Simulation summary

Crystal & Space group & expt. & Theory & Result \\
\hline
C$_6$H$_{10}$N$_4$O & #2 & volume = 10.34 Å³/atom (123 K, diffraction) & r2SCAN+rVV10 & volume 9.8 Å^3/atom \\
SrAlSn2 & P21/m & - & DFT-r2SCAN & bare Drude plasma energy 4.34 eV; smallest principal Drude plasma energy ħω_p 1.19 eV; lowest bulk plasmon energy 12.13 eV; solar-weighted absorptance of an optically thick sample 45 %; daylight transmission at 10 nm thickness 18 %; width of the energy range where the principal components of Re ε differ in sign 0.92 eV \\
Co$_5$Te$_4$O$_{12}$Br$_2$ & #15 & - & r2SCAN+U+rVV10 & energy above the ground-state hull 0.0 meV per atom; D$_{calc}$ 5.39 g/cm^3; ΔE$_f$ with SOC -1.165 eV/atom \\
In$_4$CuPdSr$_2$ & #38 & - & DFT-r2SCAN & elastic modulus c$_{11}$ 91.7 GPa; elastic modulus c$_{12}$ 47.7 GPa; elastic modulus c$_{13}$ 23.1 GPa; elastic modulus c$_{22}$ 97.0 GPa; elastic modulus c$_{23}$ 38.9 GPa; elastic modulus c$_{33}$ 56.5 GPa \\
V$_2$TaO$_6$ & #38 & - & r2SCAN+U & shear modulus 111 GPa; elastic modulus (E) 283 GPa; Poisson ratio (ν) 0.28; D$_{calc}$ 6.55 g/cm^3; bulk modulus of elasticity 212 GPa; universal elastic anisotropy index 0.93 \\
IrRu & #59 & - & DFT-r2SCAN & reflectivity at 450 nm 73 %; reflectivity at 550 nm 68 %; reflectivity at 633 nm 64 %; reflectivity at 650 nm 64 % \\
PtFe$_2$V & #123 & - & DFT-r2SCAN & volume 13.1 Å^3/atom \\
PbAgSr$_2$Cl$_8$ & #2 & - & DFT-HSE06 & size of the largest magnetic moment inside any silver atomic sphere 0.41 μB; size of the largest magnetic moment inside any chlorine atomic sphere 0.13 μB \\